Calculations on vanadium substituting for niobium in Ni7Nb2 (space group C2/m) (V doping level: 25%) with MVS yield a density of states within about 0.4 eV of the Fermi energy of 0.935 states/eV per atom.
With DFT (PBEsol), we obtain for the neutral scandium vacancy (next to 12 Sc) in Sc4Y (space group I4/mmm) (supercell size: 25 atoms, chemical potential limit: Y-rich) an energy of formation of 1.88 eV.
Calculations on Sn3Ni4Pd4Ge (space group Cm) with r2SCAN meta-GGA yield a formation enthalpy of -0.32 eV atom⁻¹.
With DFT (PBEsol), we obtain for the HgAuS(001) surface (space group C2/m) (t_film = 19.4 Å) a surface energy per unit area of 0.65 J/m2.
Calculations on SrLiSb (space group P4/nmm) with PET-MAD-S 1.6 (machine-learned potential) yield an elastic constant C44 of 33.36 GPa, a ν (Hill average) of 0.192, a speed of sound (longitudinal, polycrystalline) of 4.079 km s⁻¹, a shear sound speed (polycrystalline) of 2.518 km s⁻¹ and a Debye temperature from elastic wave velocities of 273.2 K.
Calculations on antimony substituting for sulfur in sulfuric anhydride (space group P21/c) (1 in every 8 substituted) with HSE06+D3(BJ) yield a theoretical gap between the highest occupied and lowest unoccupied levels of 2.195 eV, a net magnetic moment of the simulation cell (spin only) of 1 μ_B and a maximum site-projected spin moment of 0.768 μ_B.
Calculations on PbCd3Se2Te2 (space group Amm2) with HSE06 hybrid DFT yield a formation enthalpy of -0.57 eV atom⁻¹.
Calculations on Rh6NbZr (space group P63/mmc) with HSE06 hybrid DFT yield a density of states within about 0.4 eV of the Fermi energy of 0.574 states/eV per atom.
Calculations on the (110) surface of HfPd5In4 (space group P4/mmm) (4.7 Å film) with DFT (PBEsol) yield a density of states within about 0.2 eV of the Fermi energy of 0.529 states/eV per atom.
Calculations on W3TaS5Se3 (space group P3m1) with r2SCAN+rVV10+SOC yield a density of states within about 0.4 eV of the Fermi energy of 0.179 states/eV per atom.
With r2SCAN meta-GGA, we obtain for iridium substituting for ruthenium in Ru2SrP2 (space group I4/mmm) (1 in every 10 substituted) an a of 4.023 Å, a c lattice constant of 11.41 Å, an average of the 4 shortest interatomic distances from the doping site of 2.344 Å and a change in cell volume per atom of 0.356 %.
With r2SCAN meta-GGA, we obtain for a neutral Pd-on-Rh antisite (site 2 of 3) in Y4Rh3Pd (space group P4/mmm) (32-atom cell) a density of states within about 0.4 eV of the Fermi energy of 0.503 states/eV per atom.
With r2SCAN meta-GGA, we obtain for a (0001)-cut slab of metallic lithium (≈15 Å thick, Li → Ag substitution at the outermost Li sites) a work function Φ of 3.89 eV.
Calculations on the CuIrMg4(101) surface (space group P4/mmm) (t_film = 9.1 Å) with r2SCAN meta-GGA yield a nearest-neighbor distance averaged over all atoms of 2.647 Å, a film thickness t from the outermost nuclear positions of 8.976 Å and a minimum nearest-neighbour distance of 2.526 Å.
Calculations on the SnCd2GeAs4(100) surface (space group I-4) (t_film = 15.1 Å) with HSE06 hybrid DFT yield a valence band maximum below the vacuum level of 4.96 eV.
Calculations on the ordered Mg0.8Cd0.2Te(11-20) surface (space group R3m) (t_film = 4.6 Å) with SCAN yield a theoretical VBM–CBM gap of 3.07 eV.
With PET-OMAD-S (machine-learned potential), we obtain for AlNaSi (space group P4/nmm) a formation enthalpy of -0.09 eV atom⁻¹.
With HSE06 hybrid DFT, we obtain for the neutral oxygen vacancy (next to 5 Mg and 1 Zn) in ZnCdMg6O8 (space group Cmmm) (supercell size: 32 atoms) a theoretical largest E_g near the Fermi energy of 2.524 eV and a theoretical gap between the highest occupied and lowest unoccupied levels of 2.524 eV.
Calculations on the neutral selenium vacancy in AlNaSe2 (space group I-42d) (32-atom cell, chemical potentials of the pure elements) with PET-OMat-S (machine-learned potential) yield an energy of formation of 2.94 eV.
Calculations on the neutral gallium vacancy in Al3GaP3Sb (space group P3m1) (32-atom cell, chemical potentials of the pure elements) with PET-OMat-S (machine-learned potential) yield an energy of formation of 3.41 eV.
Calculations on PtBa6S5 (space group C2/m) with HSE06 hybrid DFT yield an a of 7.852 Å, a unit cell dimension b of 13.60 Å, a c lattice constant of 7.851 Å, a crystal density of 4.955 g/cm³, a nearest-neighbor distance averaged over all atoms of 3.196 Å and an angle β between the conventional lattice vectors a and c of 109.5 degrees.
Calculations on a (0001)-cut slab of tricopper silicide (≈8 Å thick, Cu → Au substitution at the outermost Cu sites) with r2SCAN meta-GGA yield a density of states within about 0.2 eV of the Fermi energy of 0.323 states/eV per atom.
With HSE06 hybrid DFT, we obtain for elemental rubidium (space group I4/mmm) a density of states within about 0.2 eV of the Fermi energy of 0.786 states/eV per atom and an average v_F of 8.593 10⁵ m/s.
Calculations on ReRb2Br6 (space group Fm-3m) with DFT (PBEsol) (remark: not the ground state) yield an a of 10.44 Å, a crystal density of 4.883 g/cm³, a nearest-neighbor distance averaged over all atoms of 2.769 Å and a Rb–neighbour distance averaged over the 12 closest atoms of 3.693 Å. As measured, it has a = 10.49 Å (K2PtCl6 type, X-ray powder diffraction).
With rVV10, we obtain for In substituting for Ag in Ag (space group Fm-3m) (1 in 27) (remark: doubtful: it includes the strain energy of another functional's geometry) a substitutional energy of -0.07 eV.
With r2SCAN meta-GGA, we obtain for rhodium substituting for germanium (site 2 of 2) in germanium(IV) selenide (space group Fdd2) (1 in every 12 substituted) a substitutional energy of 0.90 eV.
Calculations on a freestanding sheet of antimonselite (antimony(III) selenide) (2-layer slab) with r2SCAN+D4 yield an electron affinity χ of 4.23 eV. Measurements on Sb2Se3 (Pnma) find an electron affinity of 4.15 eV.
Calculations on a (100) film of TaW4Mo4 (about 10 Å thick (on the ordered crystal's own axes)) with DFT (PBEsol) yield a work function Φ of 4.24 eV.
Calculations on the (101) surface of Rb2TeBr6 (space group I4/m) (12.4 Å film) with HSEsol yield a theoretical VBM–CBM gap of 2.93 eV. In the lab, bulk Rb2TeBr6 (Fm-3m) shows an optical gap of 2.0 eV (300 K, diffuse reflectance).
With OFR2, we obtain for a neutral interstitial copper atom in BiOsBaO6 (space group P312) (27-atom cell, chemical potentials of the pure elements) (remark: doubtful: it includes the strain energy of another functional's geometry) an energy of formation of 1.72 eV.
With PET-OMat-S (machine-learned potential), we obtain for a neutral sulfur-on-selenium antisite defect (next to 1 Pt and 2 Sn) in a sheet of PtSnS2Se2 (36-atom cell, chemical potentials of the pure elements) an energy of formation of -0.12 eV.
With r2SCAN+D3(BJ), we obtain for bismuth substituting for phosphorus in MnP-type tungsten monophosphide (1 in every 16 substituted) a density of states within about 0.4 eV of the Fermi energy of 0.455 states/eV per atom.